First-principles data

[r²SCAN] La3Tl (Pm-3m): mean atomic volume = 33 Å^3/atom [experiment: volume 33.75 Å³/atom (diffraction)]